Calculated properties

Crystal  Space group  System  Functional  Remark  E_f [eV per atom]  experiment
MoW4S7Se3  #8  2D sheet, 1L nanosheet  PET-OMat-S+D3(BJ) (machine-learned potential)  -  -0.75  -
CoV15  #65  -  HSE  doubtful: it relaxed to a cell whose proportions differ from the given one's by over 8%  -0.03  -
Cu2MoO5  C2/m  -  r²SCAN  -  -1.43  -
Li4Rb4SeSTe2  #107  -  GGA-PBEsol  -  -1.11  -
Al3Y9S2O  #164  -  r²SCAN  -  -1.10  -
Ni2V2O7  C2/c  -  GGA-PBEsol  not the ground state  -1.74  -
In2ZnPdIr2TiHf2  #38  -  r²SCAN  -  -0.69  -
BaScSi  P4/nmm  -  DFT-LDA  doubtful: it includes the strain energy of another functional's geometry  -0.52  -
Ag3Br3Cl2  #8  -  TM  doubtful: it includes the strain energy of another functional's geometry  -0.41  -
Ag2BrCl3  #6  -  DFT-LDA  doubtful: it includes the strain energy of another functional's geometry  -0.50  -
HgCu2GeTeS3  #8  -  GGA-PBEsol  -  -0.26  -
cerium(IV) silicate  #141  -  MACE-MPA-0 (machine-learned potential)  -  -3.26  formation enthalpy -1972 kJ/mol (powder, 298 K, oxide melt solution calorimetry)
Ni3Ta  #166  -  GGA-PBEsol  -  -0.35  -
SnO2  P6222  -  revTPSS  doubtful: it includes the strain energy of another functional's geometry  -1.30  SnO2 (P42/mnm): formation enthalpy -590 kJ/mol
Sn2ZrHfSe8  #2  -  optB86b-vdW  doubtful: it includes the strain energy of another functional's geometry  -0.80  -
Ti2NbTe5Se  #8  -  r²SCAN+SOC  doubtful: it includes the strain energy of another functional's geometry  -0.78  -